Task: estimate the r²SCAN result for HfZrN2 [C2/m] (C2/m order).
Answer: D_calc 10.49 g/cm^3, mean distance to the closest neighbouring atom 2.244 Å, a-axis length 5.581 Å, unit-cell parameter b 9.647 Å, c lattice constant 5.568 Å and lattice parameter β (conventional cell) 109.4 deg

Task: estimate the HSE06@PBE result for tetragonal ZrGeSi₂O₈ [I4̄, no. 82] (+1.5% biaxial strain in the (001) plane).
Answer: computed VBM–CBM gap 3.80 eV

Q: What does LDA give for tetragonal ZnSnO₂ [P4mm, no. 99]?
A: The atomic volume is 15.8 Å³ per atom.

Task: estimate the GGA-PBEsol result for orthorhombic MoZrS₄ [Cmmm, no. 65].
Answer: formation energy per atom -0.94 eV/atom

Q: What does GGA-PBEsol give for 2H-silver indium oxide [P6₃/mmc, no. 194] (remark: doubtful)?
A: The mean high-frequency relative permittivity is 5.660 and the directionally averaged long-wavelength refractive index is 2.379.

Task: estimate the MACE-MPA-0 (machine-learned potential) result for tetragonal GdYSi₄ [I4̄m2, no. 119].
Answer: atomic volume 19.1 Å³ per atom

Q: What does PET-MAD-S 1.6 (machine-learned potential) give for orthorhombic ScNbSi₂ [Pmn2₁, no. 31] (-1.2% biaxial strain in the (010) plane)?
A: The atomic volume is 16.1 Å³ per atom.

Q: What does r²SCAN give for an isolated sheet of germanium monoselenide (GeSe)?
A: The computed VBM–CBM gap is 1.04 eV.

Task: estimate the HSE06 result for monoclinic TaNbP₂O₁₀ [Pm, no. 6].
Answer: computed direct band gap 3.576 eV

Task: estimate the GGA-PBEsol result for orthorhombic AgCu₂Sn [Amm2, no. 38] (+1% biaxial strain in the (100) plane).
Answer: a-axis length 4.328 Å, unit-cell parameter b 5.720 Å, c lattice constant 10.06 Å, D_calc 9.434 g/cm^3, mean distance to the closest neighbouring atom 2.680 Å and minimum first-shell coordination distance d_min of Ag 2.693 Å

Q: What does GLLB-SC give for AlNbO4 [P-4m2]?
A: The reciprocal of the direction-averaged inverse hole effective mass is 1.164 m₀.

Q: What does HSE06 give for KCrAs2S7 [C2]?
A: The net spin moment is 0.27 Bohr magnetons per atom.

Task: estimate the LDA result for hexagonal diamond Si [P63/mmc].
Answer: reciprocal of the direction-averaged inverse hole effective mass 0.264 m₀
When Si (phase not stated) is measured, the hole mass is 0.16 m_e (lowest hole mass).

Q: What does PET-OMAD-S (machine-learned potential) give for B2 MgAu [Pm3̄m, no. 221]?
A: The atomic volume is 17.2 Å³ per atom.
In the lab, it shows a volume of 17.48 Å³/atom (diffraction).

Q: What does r²SCAN give for cubic TlCaF₃?
A: The frequency of the lowest Γ-point optical mode (negative values denote imaginary frequencies) is -51.64 cm-1.

Q: What does r²SCAN give for rhombohedral PdAu [R3̄m, no. 166] (+1% biaxial strain in the (0001) plane)?
A: The Fermi velocity averaged over the Fermi surface is 5.329 10⁵ m/s.

Task: estimate the GGA-PBE result for trigonal GaAlN₂ [P3m1, no. 156] (-3% biaxial strain in the (0001) plane).
Answer: strain energy Es 28.82 meV/atom and average in-plane normal stress (+ tensile, − compressive) -14.28 GPa

Q: What does GGA-PBE give for Na2MoO4 [Fd-3m] (+1.5% biaxial strain in the (111) plane)?
A: The computed VBM–CBM gap is 4.30 eV.
When unstrained Na2MoO4 (Fd-3m) is measured, the optical gap is 4.57 eV (absorption edge from [F(R)hv]^2 plot, UV-Vis diffuse reflectance).

Task: estimate the r²SCAN result for epsilon-Fe2N-type tungsten semicarbide (+3% biaxial strain in the (0001) plane, other dimensions held).
Answer: near-Fermi-level density of states (DOS, window half-width ≈ 0.2 eV) 0.604 states/eV per atom, strain energy Es 49.91 meV/atom and average in-plane normal stress (+ tensile, − compressive) 19.76 GPa

Q: What does EAM (force field) give for orthorhombic MgFeAu [Amm2, no. 38] (at 5 GPa) (remark: doubtful: it relaxed to a cell whose proportions differ from the given one's by over 8%)?
A: The atomic volume is 15.9 Å³ per atom.

Task: estimate the LDA result for orthorhombic TiWO₅ [Amm2, no. 38] (+1.5% biaxial strain in the (100) plane).
Answer: atomic volume 13.0 Å³ per atom

Task: estimate the GGA-PBE result for cubic stannic oxide [Pa3̄, no. 205] (+1% biaxial strain in the (111) plane).
Answer: atomic volume 11.7 Å³ per atom
Experiment gives unstrained SnO2 (P42/mnm) a volume of 11.92 Å³/atom (diffraction).

Q: What does mBJ give for AlBiO4 [P-421m]?
A: The computed VBM–CBM gap is 1.60 eV.

Task: estimate the HSE06 result for a sheet of PbO.
Answer: IP 5.14 eV

Task: estimate the GGA-PBEsol result for 2H-SiC [P63mc] (-1.2% uniaxial strain along [1-100]).
Answer: strain energy Es 2.255 meV/atom and longitudinal stress in uniaxial tension (+) or compression (−) -5.777 GPa

Q: What does PET-OMat-S (machine-learned potential) give for monoclinic In₃GaAsSb₃ [Cm, no. 8]?
A: The bulk modulus is 41 GPa.

Task: estimate the HSE06@PBE result for monoclinic ZnAl₂P₂I₂ [C2, no. 5].
Answer: computed direct band gap 2.313 eV

Task: estimate the GGA-PBEsol result for tetragonal GeSiO₄ [I4₁/amd, no. 141].
Answer: reciprocal of the direction-averaged inverse hole effective mass 1.472 m₀

Q: What does LDA give for tetragonal Au₂Ag₃Pd₃ [P4mm, no. 99] (remark: doubtful)?
A: The near-Fermi-level density of states (DOS, window half-width ≈ 0.2 eV) is 0.376 states/eV per atom.

Q: What does LDA give for NaCl-type barium selenide?
A: The bulk modulus is 45 GPa.
In the lab, BaSe (Fm-3m) shows a bulk modulus of 36 GPa (NaCl type, mean cation polyhedral modulus, equals crystal's by symmetry).

Task: estimate the GGA-PBE result for an isolated sheet of vanadium disulfide (VS₂).
Answer: work function φ 5.52 eV

Task: estimate the GGA-PBEsol result for Ba2RuPbO6 [P4/mmm].
Answer: atomic volume 14.6 Å³ per atom